First-principles data

Task: estimate the vdW-DF-cx result for ErPO4 in I41/amd.
Answer: cell volume per atom 11.7 Å³/atom
Measurements on it find a volume of 11.73 Å³/atom (diffraction).

Q: What does LAK give for orthorhombic SiP?
A: The cell volume per atom is 22.0 Å³/atom.
Experimentally, SiP (Cmc21) has a volume of 20.64 Å³/atom (293 K, diffraction).

Task: estimate the r²SCAN+D4 result for MnB4 in P21/c.
Answer: cell volume per atom 7.1 Å³/atom
Experiment gives MnB4 (C2/m) a volume of 7.33 Å³/atom (diffraction).

Q: What does RPBE give for body-centered cubic K?
A: The cell volume per atom is 80.3 Å³/atom.
Experiment gives K (Im-3m) a volume of 75.62 Å³/atom (diffraction).

Task: estimate the PBE0 result for fluorite-type LaH2 in Fm-3m.
Answer: cell volume per atom 15.1 Å³/atom
Experimentally, LaH2 (Fm-3m) has a volume of 15.17 Å³/atom (diffraction).

Q: What does LAK give for α-KHF2?
A: The cell volume per atom is 12.8 Å³/atom.
Measurements on it find a volume of 13.68 Å³/atom (diffraction).

Q: What does revTPSS give for γ-CuBr?
A: The cell volume per atom is 22.6 Å³/atom.
In experiments on CuBr (F-43m), the volume is 23.09 Å³/atom (diffraction).

Task: estimate the PBEsol result for Nb5Si3 in I4/mcm.
Answer: cell volume per atom 15.8 Å³/atom
As measured, Nb5Si3 (I4/mcm) has a volume of 16.03 Å³/atom (diffraction).

Task: estimate the r2SCAN result for KCu4AsS4 in P21.
Answer: cell volume per atom 19.4 Å³/atom
In experiments on it, the volume is 19.65 Å³/atom (293 K, diffraction).

Q: What does rev-vdW-DF2 give for Rb2Cu2TiS4 in P42/mcm?
A: The cell volume per atom is 22.7 Å³/atom.
Experiment gives it a volume of 22.95 Å³/atom (153 K, diffraction).

Q: What does HSE06 give for CsSbS2 in P21/c?
A: The cell volume per atom is 34.4 Å³/atom.
Measurements on it find a volume of 32.64 Å³/atom (diffraction).

Task: estimate the LAK result for 1T-VSe2.
Answer: cell volume per atom 22.7 Å³/atom